Sr2CuGaO3S [P4/nmm, #129] was studied in HSE06, where its ΔE_f equals -2.09 eV/atom.
Within r2SCAN+U, Sr2VO(PO4)2 [Cc, #9] is found to have a density ρ of 4.25 g cm⁻³ and an energy above the lowest-energy combination of other phases of -20 meV/atom.
Hf2CS MAX phase [P63/mmc, #194] was studied in r²SCAN, where its bulk elastic modulus equals 183 GPa.
Within r²SCAN, Hf7N8 [P-1, #2] is found to have a volume of 12.2 Å³/atom.
Sc2TiO5 [Cmcm] was studied in r2SCAN+rVV10, where its shear modulus of elasticity equals 69 GPa and its Young's modulus of elasticity equals 184 GPa.
Ag2CdSiTe2Se2 [C2, #5] was studied in r²SCAN, where its density ρ equals 5.61 g cm⁻³, its energy above the lowest-energy combination of other phases equals 55 meV/atom and its cohesion energy equals 2.96 eV/atom.
wolframite-type MgWO4 [P2/c] was studied in HSE06, on the structure from r2SCAN, where its optical dielectric constant ε_∞ calculated with HSE06 equals 3.93.
Within Boltzmann equation in r2SCAN+rVV10, CaZn2P2 [P-3m1, #164] is found to have a relative coherence contribution to the lattice thermal conductivity at 300 K (BTE, r2SCAN) of 2.00 %, a highest-to-lowest directional ratio of lattice thermal conductivity κ_l at 300 K obtained by solving the BTE with r2SCAN force constants of 1.51, a lattice thermal conductivity along the least conductive direction at 300 K (BTE, r2SCAN) of 5.30 W/mK, a mean fractional phonon linewidth at T = 300 K from r²SCAN Boltzmann transport calculations of 2.20 % and a mean phonon thermal conductivity κ_ph at 300 K calculated using r2SCAN with van der Waals corrections of 7.09 W/mK. Experiment gives it a thermal conductivity of 3.3 W/(m K) (295 K, experimental lattice thermal conductivity).
CaGa2N2 [R-3m, #166] was studied in r²SCAN, where its ΔE_f equals -0.76 eV/atom.
YGeTe4 [Cmc21, #36] was studied in r2SCAN+rVV10, where its volume equals 31.8 Å³/atom.
Within r²SCAN, the (10-10) facet of IrB3 [P63/mmc, #194] is found to have a surface energy γ of 1.62 J/m^2.
Within AMSET without the carriers' screening of phonons (r2SCAN's bands fitted to HSE06's, with spin-orbit coupling), Mg14CdZnO16 [P4/mmm, #123] is found to have an n-type carrier mobility at 900 K computed with AMSET of 12 cm2/V·s, a (S²σ)_max (n-type, T = 900 K, AMSET) of 2.0 μW/(cm K²), a thermoelectric power from AMSET for 10¹⁹ electrons/cm³ at 900 K of -274 μV/K, a peak n-type ZT at 900 K with an assumed lattice thermal conductivity of 0.15, an AMSET-calculated n-type mobility at 900 K along the axis with the second-highest mobility of 11 cm2/V·s and a Fröhlich scattering rate for electrons in the pristine material at 900 K of 405.7 per ps.
Within r2SCAN+rVV10, Sc3As2S [C2/m] is found to have a ΔE_f of -1.82 eV/atom.
MgCu2 [Cmcm] (start: PBEsol) was studied in G₀W₀@PBEsol, where its τ_e at 2 eV (G₀W₀, PBEsol starting point) equals 11.1 fs, its electron inelastic mean free path at 2 eV (G0W0 on top of PBEsol) equals 11.5 nm, its PBEsol+G0W0 quasiparticle lifetime of holes 2 eV below the Fermi level equals 21.7 fs, its hole inelastic mean free path at 2 eV (G0W0 on top of PBEsol) equals 3.2 nm and its electron inelastic mean free path at 5 eV (G0W0 on top of PBEsol) equals 2.5 nm.
Within r²SCAN, LaPtGa3 [I4mm, #107] is found to have a density ρ of 8.99 g cm⁻³, an energy above the lowest-energy combination of other phases of 8 meV/atom, a cohesion energy of 4.54 eV/atom and a density of states at the Fermi energy of 0.43 per eV per atom.
Ti3GaC4 [Pm-3m, #221] was studied in r²SCAN, where its shear modulus of elasticity equals 149 GPa and its Young's modulus of elasticity equals 370 GPa.